With rVV10, we obtain for triclinic C18H10Cl2O2S2 in #2 a hole mass (harmonic mean over directions) of 5.554 m_e.
Calculations on C4H4N8 in P21/c with BEEF-vdW (remark: doubtful) yield a hole mass (harmonic mean over directions) of 3.581 m_e.
Calculations on tetragonal ordered Sr0.5Ca0.5Se2 in #125 with TASK yield a hole mass (harmonic mean over directions) of 0.448 m_e and a median energy of the optical transitions of 6.268 eV.
With r2SCAN, we obtain for LaYTa2O8 in C2 (-1% biaxial strain in the (001) plane) (remark: doubtful) a hole mass (harmonic mean over directions) of 2.067 m_e.
Calculations on ilmenite-type LiNbO3 in #148 (+2.25% uniaxial strain along [1-100], other dimensions held) with vdW-DF-cx (remark: doubtful) yield a hole mass (harmonic mean over directions) of 1.855 m_e.
Calculations on NiAs-type BaO in P63/mmc (at 4 GPa) with PBEsol (remark: doubtful: two programs disagree under PBEsol) yield a hole mass (harmonic mean over directions) of 0.871 m_e.
With r²SCAN+D3(BJ)-ATM, we obtain for triclinic C17H15PO4 in #1 (remark: doubtful: the cell isn't fully relaxed) a hole mass (harmonic mean over directions) of 3.334 m_e.
Calculations on CuAgSiSSe2 in P21 with PBEsol yield a hole mass (harmonic mean over directions) of 0.752 m_e and a median energy of the optical transitions of 3.953 eV.
With rev-vdW-DF2, we obtain for 3R-MoS2 (+1.5% shear strain between [1-100] and [0001]) a hole mass (harmonic mean over directions) of 0.751 m_e, an energy relative to the unstrained cell of 0.236 meV/atom and a shear stress of 0.294 GPa. When unstrained MoS2 (2H, P63/mmc) is measured, the hole mass is 0.8 m_e (in the basal plane, 20 K, ARPES).
With PBEsol, we obtain for cubic Cs2CuIrCl6 in #225 (remark: doubtful: the gap is so narrow that the bands may be inverted) a hole mass (harmonic mean over directions) of 2.108 m_e.
Calculations on triclinic C9Cl5N in #2 with rVV10 yield a hole mass (harmonic mean over directions) of 2.219 m_e, a shear modulus (Hill average) of 6.30 GPa, a Young's modulus (Hill average) of 16.51 GPa and a Poisson's ratio (Hill average) of 0.311.
With r2SCAN, we obtain for orthorhombic SrPbHf2O6 in #51 (Pmma order with 67% unlike pairs) a hole mass (harmonic mean over directions) of 0.752 m_e, a median energy of the optical transitions of 7.622 eV and an energy relative to the Imm2 order of 0.577 meV/atom.